DFT results

Formula  Space group  Case  Theory  Remark  Result  lab value
Pt4CoNi  P4/mmm  1 + 1 superlattice  r2SCAN  -  near-Fermi-level density of states (DOS, window half-width ≈ 0.4 eV) 0.856 states/eV per atom; spin polarization near the Fermi level -51.01 %; max. atomic spin moment ms 2.250 Bohr magnetons; orbital magnetic moment of the most magnetic element 0.068 Bohr magnetons  -
CaCuAuSn2 intermetallic  P2/c  superlattice with 2/2 periodicity  PET-MAD-S 1.6 (machine-learned potential)  -  bulk elastic modulus 67 GPa  -
chromium cobalt boride Cr2CoB2  Immm  -  r2SCAN  -  formation energy -0.2 eV atom⁻¹  -
Ta2W  P4/mmm  -  r2SCAN+D3(BJ)-ATM  -  V/N 17 Å³ per atom  -
Zr4Co4NiPd intermetallic  Pmmm  superlattice with 1/1 periodicity  PET-OMat-S (machine-learned potential)  -  VRH shear modulus G 34.40 GPa; isotropic Young's modulus in the Voigt–Reuss–Hill (VRH) scheme 96.01 GPa; VRH Poisson's ratio 0.396; polycrystalline longitudinal sound velocity 4.947 km/s; polycrystalline shear wave velocity 2.057 km/s; Debye temperature from elastic wave velocities 277.0 K  -
CVMo  P-3m1  superlattice with 2/2 periodicity  AM05  -  V/N 11 Å³ per atom  -
BaCa2Zn2CdIn  R3m  superlattice with 1/1 periodicity  PBEsol  -  V/N 29 Å³ per atom  -
Hf2CTe  R3m  -  r2SCAN+SOC  -  near-Fermi-level density of states (DOS, window half-width ≈ 0.4 eV) 0.170 states/eV per atom  -
CdI2-type PdTe2  -  -  HSE06+D3(BJ)  -  c33 97.21 GPa; c44 18.60 GPa; VRH Poisson's ratio 0.357; polycrystalline longitudinal sound velocity 3.641 km/s; polycrystalline shear wave velocity 1.715 km/s; Debye temperature from elastic wave velocities 202.6 K  Debye temperature = 212 K (layered transition metal dichalcogenide, single crystal, calorimetric, relaxation calorimetry)
GeSe2  I-42d  -  r2SCAN  -  median of the optical transition energies 5.027 eV  -
strontium bismuth bromide Sr2BiBr  R-3m  -  WC  -  theoretical Eg 0.6 eV  -
TaNbS4  P-6m2  3 + 3 superlattice  HSE06+D3(BJ)  -  formation energy -1.3 eV atom⁻¹  -
W2CoIr intermetallic  Pmma  superlattice with 1/1 periodicity  r2SCAN  -  formation energy 0.0 eV atom⁻¹  -
HfTiPd2Ni2Al2  P-4m2  1 + 1 superlattice  TM  -  near-Fermi-level density of states (DOS, window half-width ≈ 0.4 eV) 0.664 states/eV per atom  -
CrFePt2 intermetallic  Pmm2  -  PBEsol  not the ground state; doubtful  formation energy -0.2 eV atom⁻¹  -
Cu3C  R-3c  -  PET-OMat-S (machine-learned potential)  -  bulk elastic modulus 74 GPa  -
potassium gold chloride KAuCl4  C2/c  -  PET-OMAD-S+D3(BJ) (machine-learned potential)  -  V/N 25 Å³ per atom  KAuCl4 (P21/c): volume = 27.61 Å³/atom (diffraction)
TiAlRu intermetallic  Pmmm  superlattice with 1/1 periodicity  optB88-vdW  -  theoretical Eg 0.0 eV  -
Pt3Cu2 intermetallic  R-3m  -  rMS-RPBEl  -  near-Fermi-level density of states (DOS, window half-width ≈ 0.4 eV) 0.810 states/eV per atom  -
ordered Ta0.5Nb0.5RuCoAl  P-4m2  superlattice with 1/1 periodicity  HSE06  doubtful: it includes the strain energy of another functional's geometry  formation energy -0.7 eV atom⁻¹  -
zirconium nitride Zr3N  R-3c  -  SevenNet-l3i5 (machine-learned potential)  -  bulk elastic modulus 136 GPa  -
zinc hafnium oxide ZnHfO3  R3c  -  r2SCAN  doubtful: two programs disagree under PBEsol  V/N 11 Å³ per atom  -
Ni3Sn intermetallic  P63/mmc  -  PBEsol  -  R(589 nm) 60.24 %; 589 nm refractive index 2.277; optical extinction coefficient at a wavelength of 589 nm 3.488; 193 nm refractive index 1.700; optical extinction coefficient at a wavelength of 193 nm 1.998  -
LiCu2Pd2In intermetallic  Imm2  superlattice with 1/1 periodicity  PBEsol  -  V/N 15 Å³ per atom  -